First-principles data

We ran DFT (PBEsol) on Mn₃Pd₅ in P2/m, #10 and found that its density of states N(E) averaged over approximately E_F ± 0.4 eV is 0.544 states/eV per atom and its maximum spin magnetic moment on a single atom is 3.819 Bohr magnetons. Experiment gives Mn3Pd5 (orthorhombic, Cmmm) an ordered moment of 3.4 μB (powder, for Mn, other of two inequivalent Mn sites, neutron diffraction).
When C10H16N4O4 in P21/c (at 1 GPa) is calculated with rev-vdW-DF2, the calculated VBM–CBM gap is 3.04 eV.
When Fe₃Ir in P4/mmm, #123 (+3.6% biaxial strain parallel to (001)) is calculated with PET-OMat-S (machine-learned potential), the cell volume per atom is 13.2 A^3/atom.
We ran DFT (PBEsol) on CaCuAs in P-6m2 and found that its cell volume per atom is 19.7 A^3/atom.
When TiSn₃S₈ in P3m1, #156 (ε_[11̄00] = +1%, uniaxial) is calculated with r²SCAN+D3(BJ), the calculated minimum direct band gap is 0.848 eV.
When RbOsF₆ in R3̄m, #166 is calculated with DFT (PBEsol), the magnetic moment is 0.38 Bohr magnetons per atom.
We ran DFT (r2SCAN) on IrNi₃Cu₄ in Cmm2, #35 and found that its longitudinal sound speed in the polycrystalline material is 5.184 km/s, its polycrystalline transverse sound velocity is 2.589 km/s and its θ_D from elastic constants is 382.5 K.
When Cr3Si-type Mo₃Si is calculated with hybrid DFT (HSE06), the calculated VBM–CBM gap is 0.00 eV. Experiment gives it a band gap of 0 eV (a metal, no gap).
When Ru₄Ni₃ in I4/mmm, #139 is calculated with PET-OMat-S (machine-learned potential), the lowest q = 0 optical phonon frequency ν_opt (minus sign if imaginary) is 81.92 cm-1.
We ran DFT (r2SCAN) on MgCoO2 in P4/mmm (remark: not the ground state) and found that its density of states N(E) averaged over approximately E_F ± 0.4 eV is 0.463 states/eV per atom, its spin polarization around the Fermi energy is -55.95 % and its maximum spin magnetic moment on a single atom is 2.558 Bohr magnetons.
We ran SevenNet-0 (machine-learned potential) on MoPt₅Cu₄ in P4/mmm, #123 and found that its elastic stiffness constant C44 is 68.84 GPa, its polycrystalline Poisson's ratio ν (Hill average) is 0.381, its longitudinal sound speed in the polycrystalline material is 4.302 km/s, its polycrystalline transverse sound velocity is 1.885 km/s and its θ_D from elastic constants is 261.1 K.
We ran DFT (r2SCAN) on Fe₃Si₂ in R3̄m, #166 and found that its magnetic moment is 1.14 Bohr magnetons per atom.
We ran hybrid DFT (HSE06) on MgHgGe₂P₄ in I4̄, #82 (ε_[001] = +2.4%, uniaxial) and found that its calculated minimum direct band gap is 1.892 eV, its optical transition energy (median) is 4.757 eV, its E(ε) − E(0) is 2.443 meV/atom and its tension-positive uniaxial stress is 1.563 GPa.
We ran rVV10 on C₄H₁₀Se in P1, #1 and found that its m_e* is 0.93 m₀.
We ran DFT (r2SCAN) on Al₃BN₂P₂ in P3m1, #156 and found that its unit cell dimension a is 3.296 Å, its length of lattice vector c is 11.13 Å, its ρ_calc is 2.881 g/cm^3 and its average nearest-neighbor distance is 1.897 Å.
When BaTi₂O₅ in Pnma, #62 (-0.75% biaxial strain parallel to (100)) is calculated with hybrid DFT (HSE06), the calculated minimum direct band gap is 4.709 eV.
When BeZn4Se2Te3 in R3m is calculated with hybrid DFT (HSE06), the calculated minimum direct band gap is 1.730 eV.
When FeMnNi₃ in Cmcm, #63 (at 7.5 GPa) is calculated with DFT (PBEsol) (remark: doubtful: it relaxed to a cell whose proportions differ from the given one's by over 8%), the cell volume per atom is 10.2 A^3/atom.
When ordered GaSe₀.₅S₀.₅ in P2/m, #10 (ε_[010] = -0.5%, uniaxial) is calculated with PBE0, the calculated minimum direct band gap is 3.168 eV.
We ran PET-OMAD-S (machine-learned potential) on SrCuZnAs2 in C2 and found that its formation energy from the elements is -0.55 eV atom⁻¹.
When LaLuGeN2O2 in P3m1 is calculated with DFT (r2SCAN), the ρ_calc is 6.392 g/cm^3, the average nearest-neighbor distance is 2.012 Å, the unit cell dimension a is 3.828 Å, the length of lattice vector c is 9.143 Å and the mean bond length between the Lu site and its 7 nearest neighbours is 2.391 Å.
When MnCo₂Ga₃ in P4/mmm, #123 is calculated with DFT (PBEsol), the density of states N(E) averaged over approximately E_F ± 0.2 eV is 0.435 states/eV per atom, the spin polarization around the Fermi energy is -6.89 %, the arithmetic mean of the Voigt and Reuss shear moduli is 79.08 GPa, the Hill Young's modulus E_H is 206.2 GPa, the elastic stiffness constant C11 is 288.2 GPa and the elastic stiffness constant C12 is 107.1 GPa.
We ran hybrid DFT (HSE06) on BiOF in R3̄m, #166 and found that its calculated minimum direct band gap is 4.406 eV. As measured, BiOF (P4/nmm) has a band gap of 3.64 eV (optical gap).
We ran hybrid DFT (HSE06) on NbCrPt₆ in P6̄m2, #187 and found that its magnetic moment is 0.41 Bohr magnetons per atom.